Compound & Space group & Case & Method & Volume [Å³ per atom] & lab value \\
\hline
face-centered cubic Rh & - & - & GGA-PBE & 14.1 & volume = 13.75 Å³/atom (diffraction) \\
CuPdSbSn & No. 156 & - & GGA-PBE & 20.5 & - \\
YGaN2 & P3m1 & -2.25% biaxial strain in the (11-20) plane & PET-OMat-S (machine-learned potential) & 14.9 & - \\
sphalerite (SZn) & - & +1.6% biaxial strain parallel to (001) & r²SCAN+D3(BJ) & 19.5 & unstrained SZn (F-43m): volume = 19.78 Å³/atom (diffraction) \\
N$_{2}$TaW & No. 44 & - & SevenNet-0 (machine-learned potential) & 10.9 & - \\
GeSiC2 & P-4m2 & +2% biaxial strain in the (100) plane & PET-OMat-S+D3(BJ) (machine-learned potential) & 11.4 & - \\
In4P3Bi & P-43m & - & MS2 & 28.4 & - \\
InN$_{3}$Sc$_{2}$ & No. 139 & - & PET-OMAD-S (machine-learned potential) & 11.6 & - \\
AsB$_{2}$N & No. 115 & +1% biaxial strain parallel to (100) & GFN1-xTB (tight binding) & 9.7 & - \\
BaBe$_{2}$N$_{2}$ & No. 140 & - & GGA-PBEsol & 13.2 & - \\
BeS$_{2}$Zn & No. 115 & uniaxial strain ε = +1% along [100] & PET-OMat-S (machine-learned potential) & 17.3 & - \\
Au & Fm-3m & - & GGA-PBEsol & 17.0 & volume = 16.88 Å³/atom (293 K, diffraction) \\
zinc blende OZn & - & - & LDA & 11.5 & OZn (P63mc): volume = 11.90 Å³/atom (293 K, diffraction) \\
hexagonal Li$_{3}$Sb & No. 194 & - & GGA-PBEsol & 19.3 & volume = 19.88 Å³/atom (diffraction) \\
fluorite-type CoSi$_{2}$ & - & uniaxial strain ε = +1% along [110] & GFN1-xTB (tight binding) & 13.7 & unstrained CoSi2 (Fm-3m): volume = 12.87 Å³/atom (diffraction) \\
InAlSb2 & P-4m2 & - & vdW-DF-cx & 32.5 & - \\